Simulation summary

PbSb₂O₆ (P3̄1m), wavelength: 589; HSE06 with independent particles, at long wavelengths; static refractive index (HSE06, independent-particle approximation): 1.94; static-limit birefringence Δn(0) at the HSE06 independent-particle level: 0.007; vs observed: refractive index 2.092 (at 589 nm, in the basal plane, immersion in Cargille liquids)